Within LDA, CoPd2Zn [P4mm] (-0.75% biaxial strain in the (001) plane) is found to have a volume per atom of 12.7 Å³ per atom.

Within PBEsol, CaBiPO6 [P312] is found to have a volume per atom of 12.4 Å³ per atom.

Within rev-vdW-DF2, SeOCl2 [P2_1/m] (at 1 GPa) is found to have a volume per atom of 22.2 Å³ per atom.

Cd5HgS3Te3 [Cm] (-0.8% biaxial strain in the (001) plane) was studied in PET-MAD-S 1.6 (machine-learned potential), where its volume per atom equals 29.9 Å³ per atom.

Within PBEsol, ZnN2O6 [Pa-3] is found to have an effective mass of electrons of 7.49 m_e.

Within LDA, Mo4Ag [I4/m] is found to have an electronic density of states near the Fermi level (within about 0.2 eV) of 0.966 states/eV per atom.

C2H4N2O2 [P2_1/c] was studied in evGW0@r2SCAN, where its theoretical bandgap energy equals 6.70 eV.

Within HSE06+D3, BiF3 [Cmcm] is found to have a theoretical bandgap energy of 6.40 eV.

Mo3WO12 [Cm] (+2% biaxial strain in the (001) plane) was studied in rev-vdW-DF2, where its E(ε) − E(0) equals 7.357 meV atom⁻¹ and its average in-plane stress (tensile positive) equals 4.574 GPa.

Within vdW-DF-cx, Ti2W2Co2NiPt [Cmmm] (+0.5% biaxial strain in the (001) plane) is found to have an electronic density of states near the Fermi level (within about 0.2 eV) of 0.955 states/eV per atom.

Within AM05, Rh7Sn3 [C2/m] (remark: doubtful: it includes the strain energy of another functional's geometry) is found to have an E_form of -0.33 eV/atom.

Nb2Rh2InSb [I-42d] was studied in HSE06, where its volume per atom equals 19.2 Å³ per atom.

Within PBEsol, Li3PSe4 [Pmn2_1] is found to have a volume per atom of 22.6 Å³ per atom.

NaAc2FeSe6 [Fm-3m] was studied in r2SCAN, where its volume per atom equals 25.1 Å³ per atom.

Within AM05, Rh3AgCu2Al2 [Pmmm] is found to have an electronic density of states near the Fermi level (within about 0.2 eV) of 0.402 states/eV per atom.

As measured, InTaO4 (P2/c) has a volume of 11.98 Å³/atom (diffraction). Within PBEsol, InTaO4 [Cmcm] is found to have a volume per atom of 14.8 Å³ per atom.

Within r2SCAN, MgCdZn2O4 [R3m] is found to have an a of 3.291 Å, a unit-cell parameter c of 32.98 Å, a density of 5.340 g cm⁻³, an average nearest-neighbor distance ⟨d_NN⟩ of 1.986 Å, a smallest first-neighbour distance of oxygen of 1.941 Å and a maximum first-shell bond length around oxygen of 2.208 Å.

Within PET-MAD-S 1.6 (machine-learned potential), CuNiO2 [I4_122] (+2% biaxial strain in the (100) plane) is found to have a volume per atom of 10.2 Å³ per atom.

Within r2SCAN, CaYPTe [R3m] is found to have an elastic modulus C13 of 35.25 GPa, an elastic modulus C33 of 102.4 GPa, an elastic modulus C44 of 44.89 GPa, a Voigt-Reuss-Hill Poisson ratio ν_VRH of 0.219, a longitudinal acoustic velocity (polycrystalline average) of 5.103 km/s and a transverse acoustic velocity v_T in polycrystalline form of 3.060 km/s.

Ta3W2Al6 [Cmmm] was studied in PET-OMAD-S (machine-learned potential), where its E_form equals -0.09 eV/atom.

Ta7Cr6 [R-3m] was studied in MACE-MPA-0 (machine-learned potential), where its lowest zone-centre optic mode frequency (negative when imaginary) equals 44.94 1/cm.

MnHfSb2 [P-3m1] was studied in PBEsol, where its volume per atom equals 21.3 Å³ per atom.

Within WC, CuCr5Se8 [F-43m] (+2.4% biaxial strain in the (001) plane) is found to have a theoretical bandgap energy of 0.00 eV.

MnPdN2 [I-42d] was studied in PET-OMat-S (machine-learned potential), where its volume per atom equals 11.3 Å³ per atom.